Ni7Pb (Fm-3m) by GGA-PBEsol -> net magnetic moment μ 0.3 μB/atom
α-Sr2VO4 (I4/mmm, #139), +0.75% (001) biaxial strain by r²SCAN -> net magnetic moment μ 0.1 μB/atom
Fe1 Ni3 (Pmmm, #47) by PBEsol+SOC -> net magnetic moment μ 1.1 μB/atom; vs observed: Fe1 Ni3 (Pm-3m): saturation moment per atom = 1.183 μB (magnetic induction)
Co4 Mo1 Nb1 (C2/m, #12) by GGA-PBEsol -> net magnetic moment μ 0.4 μB/atom
S4 Te2 V1 Zr2 (Cm, #8) by MS1 -> net magnetic moment μ 0.2 μB/atom
Co1 Fe3 Si4 (R3, #146), +2.4% (0001) biaxial strain by HSE -> net magnetic moment μ 0.6 μB/atom
RhCuF6 (Cm) by HSE -> net magnetic moment μ 0.2 μB/atom
MnIr3 (I4/mmm), spins up-up-down by WC -> net magnetic moment μ 0.1 μB/atom
Fe2 Nb1 V3 (P4/mmm, #123) by r²SCAN (remark: doubtful) -> net magnetic moment μ 0.1 μB/atom
Al1 Ge1 Mn1 (Pmmn, #59), spiral order, spins rotating in 90° steps by r²SCAN -> net magnetic moment μ 0.0 μB/atom; vs observed: Al1 Ge1 Mn1 (P4/nmm): net moment = 0.567 μB/atom (extrapolated to 0 K, by magnetisation measurements, on a single crystal)
RhCo2Ir2Al5 (P4/mmm) by GGA-PBEsol -> net magnetic moment μ 0.1 μB/atom
Cr1 H6 Li3 (C2/m, #12) by vdW-DF2 -> net magnetic moment μ 0.3 μB/atom
Cl6 Cs1 Mn1 Ni1 (P312, #149) by r²SCAN -> net magnetic moment μ 0.7 μB/atom
Au1 Co1 Cu4 (Pmmm, #47) by LDA -> net magnetic moment μ 0.2 μB/atom
Cu1 O4 Pt1 (I4_1md, #109) by GGA-PBEsol -> net magnetic moment μ 0.1 μB/atom
Co9 Fe1 In2 N3 (P-3m1, #164) by revTPSS -> net magnetic moment μ 0.9 μB/atom
Co2 Fe3 Pt1 (P-3m1, #164) by GGA-PBEsol -> net magnetic moment μ 2.0 μB/atom
Hg2 Pd1 Ti1 (P4/mmm, #123) by AM05 (remark: not the ground state) -> net magnetic moment μ 0.3 μB/atom
Fe5Pt4Co (Pmmm) by GGA-PBEsol -> net magnetic moment μ 1.7 μB/atom
UAl3 (Pm-3m), +2.25% uniaxial strain along [001], other dimensions held by LDA (remark: not the ground state) -> net magnetic moment μ 0.5 μB/atom
Gd3 In5 O12 (Ia-3d, #230) by mTASK -> net magnetic moment μ 1.1 μB/atom
Fe3Co3Ni2 (P4mm), on the lattice of Fe3Co3Pt2 by r²SCAN -> net magnetic moment μ 2.0 μB/atom
Fe2 Mn1 Ni5 Pt2 (P4/mmm, #123), -0.5% [100] uniaxial strain by GGA-PBEsol -> net magnetic moment μ 1.2 μB/atom
ReCo2Si (Fm-3m), on the lattice of MnCo2Si by WC -> net magnetic moment μ 0.3 μB/atom